Calculated properties

- GeBi2Te4 [R-3m]: DFT (LDA) formation enthalpy -0.2 eV per atom; vs measured: formation enthalpy -149.8 kJ/mol (powder, 298 K, EMF of concentration cells)
- tetragonal Pb₂CdF₆ [#139]: DFT-PBE formation enthalpy -2.2 eV per atom
- PdGeAs [F-43m]: DFT (LDA) formation enthalpy -0.2 eV per atom
- hexagonal GeO₂ [#194]: PBE+D3(BJ) (remark: doubtful: it includes the strain energy of another functional's geometry) formation enthalpy -1.4 eV per atom; vs measured: GeO2 (P3121): formation enthalpy -550 kJ/mol (298 K, thermochemical tables)
- rhombohedral InBAs₂ [#146]: DFT (LDA) formation enthalpy 0.4 eV per atom
- Ge3Bi2Se3Te3 [C2/m]: SevenNet-l3i5 (machine-learned potential) formation enthalpy -0.2 eV per atom
- monoclinic Ga₂Al₃BN₆ [#8]: DFT (LDA) (remark: doubtful: it includes the strain energy of another functional's geometry) formation enthalpy -1.3 eV per atom
- rhombohedral Li₂TaNbO₆ [#148]: PW91 (remark: doubtful: it includes the strain energy of another functional's geometry) formation enthalpy -2.7 eV per atom
- hexagonal ZrMn₆Ge₆ [#191]: DFT-PBE formation enthalpy -0.3 eV per atom
- MgCd3Se2Te2 [P3m1]: SevenNet-0 (machine-learned potential) formation enthalpy -0.7 eV per atom
- rhombohedral ScIn₂AlO₆ [#146]: DFT (LDA) (remark: doubtful: it includes the strain energy of another functional's geometry) formation enthalpy -2.7 eV per atom
- TlCoVO4 [Cm]: PBE+U formation enthalpy -1.7 eV per atom